HSE06 gives HfTi2Zn3 (space group P4/mmm) a theoretical bandgap of 0.00 eV.
r²SCAN+rVV10 predicts that the Fe-Ru compound Fe5Ru (space group C2/m) has a theoretical bandgap of 0.00 eV.
vdW-DF-cx gives MgRh5 (space group R32) a theoretical bandgap of 0.00 eV.
HSE06 gives the Ca-La-Zn compound CaLa2Zn (space group P4/mmm) (-1.6% biaxial strain in the (100) plane) a theoretical bandgap of 0.00 eV.
sX-LDA predicts that ScSi2NbO8 (space group I-4m2) has a theoretical bandgap of 4.39 eV.
GW (G0W0 from r²SCAN) gives Al3NAs2 (space group I-4m2) (+4.5% biaxial strain in the (001) plane) a theoretical bandgap of 1.71 eV.
RS-DDH gives ScGaN2 (space group Pmc21) (on the lattice of ScAlN2) a theoretical bandgap of 2.64 eV.
HLE17 predicts that Tl3TeBr (space group C2/m) (+3% biaxial strain in the (100) plane) has a theoretical bandgap of 1.19 eV.
HSE06 predicts that the Mg-Pt-In compound MgPt2In (space group P4/mmm) (on the lattice of MgNi2In) has a theoretical bandgap of 0.00 eV.
r²SCAN+rVV10 gives Sn3S2Se2Te2 (space group P3m1) (on the lattice of Pt3S2Se2Te2) a theoretical bandgap of 0.00 eV.
HSE06 gives Ge5C (space group P-6m2) (on the lattice of Si5C) a theoretical bandgap of 0.00 eV.
In experiments on K2CdSnS4 (monoclinic) at ambient pressure, the band gap is 2.2 eV. HSE06 predicts that K2CdSnS4 (potassium cadmium tin sulfide) (space group I-4) (at 2 GPa) has a theoretical bandgap of 2.80 eV.
r²SCAN+SOC gives Pd2Fe7 (space group P-31m) a theoretical bandgap of 0.00 eV.
PBEsol predicts that the Sc-Pt-Pd-In compound ScPtPdIn (space group F-43m) (-3.6% biaxial strain in the (111) plane, other dimensions held) has a theoretical bandgap of 0.00 eV.
r²SCAN+D3(BJ) gives LiAsCO (space group Cmcm) a theoretical bandgap of 2.07 eV.
PBEsol gives Lu4S2TeSeH4 (space group C2/m) a theoretical bandgap of 1.62 eV.
HSE06@PBE predicts that magnesium cyanamide (space group R-3m) (at 8 GPa) has a theoretical bandgap of 4.95 eV.
r²SCAN+SOC gives the Nb-Zr-Cu compound NbZrCu2 (space group P4mm) a theoretical bandgap of 0.00 eV.
B1WC predicts that GeSi5 (space group I-4m2) (-0.8% uniaxial strain along [001]) has a theoretical bandgap of 1.11 eV.
PBEsol gives the Mg-Au-Ag compound Mg3Au2Ag (space group P4/mmm) a theoretical bandgap of 0.00 eV.
HSE06 gives ordered GeS0.2Te0.8 (space group C2/m) a theoretical bandgap of 0.50 eV.
DD-r²SCANH predicts that Rb2NaLiSe2 (rubidium sodium lithium selenide) (space group P-4m2) (on the lattice of Rb2NaLiS2) has a theoretical bandgap of 4.66 eV.
mTASK gives Al5NP3Sb (space group Cm) (remark: doubtful: so small a gap may close between the k-points) a theoretical bandgap of 0.08 eV.
HSEsol gives Ta4C2PS (space group P-6m2) a theoretical bandgap of 0.00 eV.
LDA gives Li2SiTeO6 (space group R3) a theoretical bandgap of 3.61 eV.
HSE06 gives SrBa3N4Cl2 (space group P1) (remark: doubtful: a missing or small moment may come from starting with too little spin, or none) a theoretical bandgap of 0.00 eV.
HSE06 gives Hg3Se2Te (space group P3m1) a theoretical bandgap of 0.00 eV.
r2SCAN gives ordered Ba0.8Ca0.2Te (space group I4/mmm) (+2.4% biaxial strain in the (110) plane) a theoretical bandgap of 1.96 eV.
As measured, Cd0.6Mg0.4Te (alloy, F-43m) has a band gap of 2.35 eV (film, 5 K). r²SCAN+D3(BJ) predicts that Mg2Cd3Te5 (space group R-3m) has a theoretical bandgap of 0.00 eV.
HSE06 predicts that ordered Hf0.5Zr0.5Ge (space group R-3m) (on the lattice of HfTiGe2) has a theoretical bandgap of 0.00 eV.
AM05 gives B3N2P (space group I-4m2) (+1.5% uniaxial strain along [100]) a theoretical bandgap of 1.13 eV.
HISS+SOC predicts that Pd2GeSb (space group Pmc21) has a theoretical bandgap of 0.00 eV.